Compound & Space group & System & Theory & Remark & Result & experiment \\
\hline
TiVWFe7Co2 & Cm & - & GGA-PBEsol & - & avg. distance from Co to its 12 NNs 2.496 Å; avg. distance from Fe to its 12 NNs 2.500 Å & - \\
Nb3Au2 & I4/mmm & - & PBEsol+DMFT & - & largest screened d-shell local moment in the paramagnetic phase 0.092 μB; largest equal-time local magnetic moment of any d shell 1.756 μB & - \\
Hf5ZrP2As2 & Amm2 & - & r²SCAN & - & calculated electronic band gap 0.00 eV & - \\
layered antiperovskite Na4OI2(100) slab & - & 9.3 Å slab & r²SCAN & - & conduction band minimum below the vacuum level 1.87 eV & - \\
cesium strontium zinc sulfide (Cs2SrZn2S4) & C2/m & - & GGA-PBEsol & - & ΔEf -1.29 eV per atom & - \\
monoclinic NiWO4 & - & cerium replacing tungsten (CeW), 1 of 4 replaced & GGA-PBEsol & not the ground state; doubtful & energy of substitution -0.89 eV & - \\
strontium niobium oxide (Sr2NbO4) & I4/mmm & (100) slab, 10.0 Å slab & HSEsol & - & work function Φ 2.10 eV & - \\
Sr2PtSn6 & P-3m1 & (0001) surface, 6.0 Å film & HSE & - & work function Φ 3.48 eV & - \\
molybdenum gallium oxide (MoGaO4) & I41md & (110) slab, 9.2 Å slab & MS-PBEl & - & work function Φ 5.08 eV & - \\
CoPd intermetallic & - & (10-10)-oriented film, ~9 Å slab cut parallel to the {211} planes of the cubic parent structure & TM & - & total magnetic moment per atom 1.07 μB/atom & - \\
NaAgC2 & P4/mmm & (110) surface, 13.1 Å film & HSE & - & average nearest-neighbour interatomic distance 1.809 Å; film thickness (nucleus to nucleus) 10.90 Å; shortest interatomic distance 1.237 Å & - \\
lanthanum cobalt boride (LaCo4B4) & P42/n & - & r2SCAN+rVV10 & - & density of states N(E) averaged over approximately EF ± 0.4 eV 0.506 states/eV per atom & - \\
UPS & P4/nmm & neutral O interstitial, 24-atom cell & GGA-PBEsol & - & density of states N(E) averaged over approximately EF ± 0.4 eV 1.551 states/eV per atom; spin polarization around the Fermi energy 61.22 %; net μ_spin per cell 16.02 μB; largest single-site spin moment (m_max) 1.823 μB & - \\
TiTaWRu intermetallic & P4mm & - & GGA-PBEsol & - & calculated electronic band gap 0.00 eV & - \\
potassium lithium chromium oxide (KLiCrO4) & I-4 & - & r²SCAN & - & cell volume per atom 17.4 Å³/atom & KLiCrO4 (Pna21): volume 15.01 Å³/atom (diffraction) \\
Ti4CN3 & P2/c & - & HSE & - & calculated electronic band gap 0.00 eV & - \\